{"compound": "TaNbV₂N₄", "space_group": "Pm", "method": "PBE", "volume [Å³ per atom]": 9.9}
{"compound": "MgZnGa4O8", "space_group": "F-43m", "method": "HSE06@PBE", "computed band gap [eV]": 4.61, "observed": "Zn0.5Mg0.5Ga2O4 (alloy, spinel, Fd-3m): optical gap 4.75 eV (single crystal, optical absorption)"}
{"compound": "Li₄Mn₃NiO₈", "space_group": "R3̄m", "method": "LDA", "remark": "not the ground state", "volume [Å³ per atom]": 7.9}
{"compound": "ZnV2O6", "space_group": "C2/m", "method": "PBE", "volume [Å³ per atom]": 13.5, "observed": "ZnV2O6 (C2): volume 11.07 Å³/atom (diffraction)"}